crystal; space group; functional; remark; E_form [eV/atom]; measured
KIO4; I41/a; PBE0; -; -0.63; formation enthalpy -467.2 kJ/mol (298 K)
ScSI; Pmmn; optB86b-vdW; -; -1.71; -
MnTiO₃-I; -; PBE+D3; D3 may have made this false; -2.47; formation enthalpy -1359 kJ/mol (298 K, Kubaschewski's thermochemical tables)
K₂Ce(PO₄)₂; I4₁/amd; rVV10; -; -2.67; -
Heusler Pd₂HfGa; -; r²SCAN+rVV10; -; -0.75; -
AlB2-type MgB₂; -; r²SCAN; -; -0.18; formation enthalpy -51.5 kJ/mol (calorimetry)
TaCl₄; C2/m; HSE; -; -1.45; formation enthalpy -705 kJ/mol (monoclinic, 298 K)
zinc-blende CdSe; F-43m; rVV10; -; -0.57; CdSe (P63mc): formation enthalpy -145.62 kJ/mol
chalcopyrite CuGaS₂; -; r²SCAN; -; -0.71; -
B2 LuIr; Pm-3m; vdW-DF-cx; -; -0.91; formation enthalpy -171 kJ/mol (298 K, high temperature calorimetry)
Pb₅Ge₃O₁₁; P3; BEEF-vdW; -; -1.45; -
Ba₄Cu₃Ge₂₀; Pm3̄n; LAK; -; -0.23; -
Fe3P; I-4; r²SCANh; -; -0.20; formation enthalpy -40 kcal/mol (298 K)
BaFeF₄; Cmc2₁; LDA; -; -3.01; -
cubic Y₂O₃; Ia3̄; B3LYP; -; -3.95; formation enthalpy -1878.2 kJ/mol (C-type, 298 K)
Cu3Au-type PdAu₃; -; OFR2; -; -0.08; PdAu3 (alloy, Fm-3m): formation enthalpy -32 kJ/mol (298 K, direct reaction calorimetry)
TaCl₃; C2/m; revPBE; it relaxed far from the starting structure; -1.12; TaCl3 (phase not stated): formation enthalpy -130.5 kcal/mol (298 K)
Cs3Sb2I9; P-3m1; SCAN; -; -0.99; -
C40 VSi₂; -; rev-vdW-DF2; -; -0.46; formation enthalpy -30 kcal/mol (298 K)
C15 LaRu₂; -; r²SCANh; -; -0.14; -
CsGdHgSe3; Cmcm; PBE+D3; -; -1.26; -
ferroelectric LiNbO₃; -; HSEsol; -; -2.72; formation enthalpy -1342 kJ/mol, or -2.782 eV/atom (rhombohedral, powder, 298 K, oxide melt solution calorimetry with thermochemical cycle)
InBr3; C2/m; r²SCAN+D4; -; -1.02; formation enthalpy -406.3 kJ/mol (298 K)
schafarzikite (FeSb₂O₄); -; HSE06, corrected for spin-orbit coupling; -; -1.37; -